Task: estimate the r2SCAN result for cubic barium titanate (No. 221) (external pressure of 4 GPa) (remark: without LO-TO splitting).
Answer: highest zone-center phonon 483 cm⁻¹
In experiments on BaTiO3 (tetragonal perovskite, P4mm) at ambient pressure, the highest zone-centre phonon is 520 cm⁻¹ (powder, 300 K, Raman spectroscopy).

Task: estimate the PBE+D3(BJ) result for Al2NP (No. 187) (remark: without LO-TO splitting).
Answer: highest zone-center phonon 742 cm⁻¹

Task: estimate the PBEsol result for Cd2CaSb2 (No. 164) (at the lattice parameters of CaMn2Sb2) (remark: without LO-TO splitting).
Answer: highest zone-center phonon 207 cm⁻¹

Q: What does PBEsol give for half-Heusler PdScSb (No. 216) ((110) plane strained biaxially by +1.5%) (remark: without LO-TO splitting)?
A: The highest zone-center phonon is 215 cm⁻¹.

Q: What does PET-OMAD-S (machine-learned potential) give for GaBN2 (P3m1) (remark: without LO-TO splitting)?
A: The highest zone-center phonon is 1026 cm⁻¹.

Q: What does PET-OMat-S (machine-learned potential) give for PtNiW2 (No. 25) (remark: without LO-TO splitting)?
A: The highest zone-center phonon is 200 cm⁻¹.

Task: estimate the PET-OMat-S (machine-learned potential) result for TiHfSi (No. 216) (remark: without LO-TO splitting).
Answer: highest zone-center phonon 243 cm⁻¹

Task: estimate the PET-OMat-S+D3(BJ) (machine-learned potential) result for Ga2O3 (R3m) (remark: without LO-TO splitting).
Answer: highest zone-center phonon 682 cm⁻¹
As measured, Ga2O3 (monoclinic beta, C2/m) has a highest zone-centre phonon of 766.9 cm⁻¹ (single crystal, 293 K, polarized micro-Raman).